DFT results

K2BaSnI6 (R3), uniaxially strained by +1.6% along [11-20], zero transverse strain by HSE06 hybrid DFT => lowest Γ-point phonon frequency excluding acoustic modes (imaginary reported as negative) 28.87 1/cm
CoCuGa2 (I-4m2) by DFT (PBEsol) => lowest Γ-point phonon frequency excluding acoustic modes (imaginary reported as negative) 117.5 1/cm
PbSn3Te3Se (Amm2) by Hartree-Fock (remark: doubtful: it includes the strain energy of another functional's geometry) => energy relative to the composition-weighted average of PbSn3Te4 and PbSn3Se4 in their Cmmm forms -29.45 meV per atom
LaInSe3 (P21/m) by r2SCAN meta-GGA => effective mass of electrons 0.87 m₀
Hf5Co (P4/mmm) by DFT (PBEsol) => mean atomic volume 19.3 A^3/atom
BaCaCdO3 (Cmcm) by DFT (PBEsol) => lowest Γ-point phonon frequency excluding acoustic modes (imaginary reported as negative) -40.79 1/cm, relative permittivity ε_r (electronic contribution, averaged over directions) 4.407, zero-frequency electronic refractive index (directional average) 2.099
Mo3TiC2Ge2 (P3m1) by DFT (PBEsol) => lowest Γ-point phonon frequency excluding acoustic modes (imaginary reported as negative) 87.90 1/cm, phonon contribution to the basal-plane electrical resistivity at 300 K 26.95 uOhm cm, phonon contribution to the c-axis resistivity at 300 K 53.69 uOhm cm, electron-phonon coupling constant λ 0.636, electron mean free path (EMFP) at 300 K 4.124 nm
MgK2ZnH6 (Fm-3m) by B3LYP => VRH Poisson's ratio 0.263, polycrystalline longitudinal sound velocity 5.448 km s⁻¹, S-wave velocity of the polycrystalline material 3.089 km s⁻¹, elastic Debye temperature θ_D 442.2 K
sodium zinc arsenate (I-4) by DFT (PBEsol) (remark: doubtful: two programs disagree under PBEsol) => directional harmonic mean hole mass ⟨1/m_h*⟩⁻¹ 5.597 m₀
SrBi2O6 (P-31m) by r2SCAN meta-GGA => ΔH_f -1.49 eV atom⁻¹
CoNi2Ge3 (P4/mmm) by PBEsol+SOC => density of states within about 0.2 eV of the Fermi energy 0.632 states/eV per atom, maximum site-projected spin moment 0.586 Bohr magnetons, maximum absolute m_orb over all atomic sites 0.036 Bohr magnetons
Mg3Cu2Ag3 (P-62m) by OFR2 (remark: doubtful: it includes the strain energy of another functional's geometry) => ΔH_f -0.07 eV atom⁻¹
MgZnHg4Se4Te2 (Cm) by r2SCAN meta-GGA => computed band gap 0.27 eV
ordered Sc0.5In0.5N (R-3m) by DFT (PBEsol) => zero-frequency electronic refractive index (directional average) 3.010, birefringence (n_e − n_o) -0.090
NaLa2TaS5O (P1) by HSE06 hybrid DFT => computed band gap 1.77 eV
YMgPd6 (P4/mmm), using the CaMgPd6 cell parameters by r2SCAN meta-GGA => electron-phonon resistivity at 300 K 18.2 uOhm cm
In2AlSb3 (P3m1) by HISS => computed band gap 1.11 eV
La2Ge2Te (R-3m) by r²SCAN+SOC => ΔH_f -1.24 eV atom⁻¹
ZnIn4P4S (R3m) by rev-vdW-DF2 => computed band gap 0.29 eV
OsNi5 (Cmmm) by r2SCAN meta-GGA => density of states within about 0.2 eV of the Fermi energy 1.317 states/eV per atom
zinc blende beryllium selenide, biaxial ε_∥ = -2.4%, (111) plane by HSE06 hybrid DFT => computed smallest direct gap 5.348 eV, ΔE vs. the undeformed cell 12.96 meV per atom, average in-plane normal stress (+ tensile, − compressive) -5.209 GPa; vs lab value: unstrained BeSe (zincblende, F-43m): smallest direct gap = 5.5 eV (direct gap at zone centre)
Sc2In2AlN5 (R-3m) by MACE-MPA-0 (machine-learned potential) (remark: without LO-TO splitting) => top zone-centre optical mode 642 1/cm
TaO (P4/nmm) by optPBE-vdW => mean atomic volume 11.8 A^3/atom; vs lab value: TaO (Fm-3m): volume = 10.81 Å³/atom (diffraction)
Ge7STe6 (R-3m) by DFT (PBEsol) => lowest Γ-point phonon frequency excluding acoustic modes (imaginary reported as negative) -96.05 1/cm
ordered Al0.5Ga1.5S3 (P1) by r²SCAN+D3(BJ)-ATM => effective mass of electrons 0.32 m₀
ordered Sn0.25Si0.75 (P-3m1), ε_[0001] = +1.5%, uniaxial by r2SCAN meta-GGA => mean atomic volume 23.7 A^3/atom
NbGeP (P4/nmm) by PET-MAD-S 1.6 (machine-learned potential) => c44 44.15 GPa, VRH Poisson's ratio 0.283, polycrystalline longitudinal sound velocity 5.825 km s⁻¹, S-wave velocity of the polycrystalline material 3.206 km s⁻¹, elastic Debye temperature θ_D 421.6 K
ZnCdHg2S4 (I-4) by HSE06 hybrid DFT => mean atomic volume 24.2 A^3/atom
magnesium dioxide (Immm) by HSE06 hybrid DFT => D_calc 3.295 g/cm^3, average nearest-neighbor distance 1.676 Å, a 3.441 Å, lattice parameter b 3.864 Å, lattice parameter c 4.269 Å, mean distance between the magnesium site and the 8 closest atoms 2.177 Å; vs lab value: MgO2 (Pa-3): density = 3.3 g/cm³
Si3Ge4 (R-3m) by r2SCAN meta-GGA => ΔH_f 0.01 eV atom⁻¹
Hf3Co (P4/mmm) by RPA@PBEsol (remark: doubtful: it includes the strain energy of another functional's geometry) => ΔH_f -0.11 eV atom⁻¹
magnesium germanium nitride (R-3m), ε_[11-20] = -0.5%, uniaxial by PBEsol+D3 => ΔE vs. the undeformed cell 0.302 meV per atom, uniaxial normal stress (compression negative) -2.076 GPa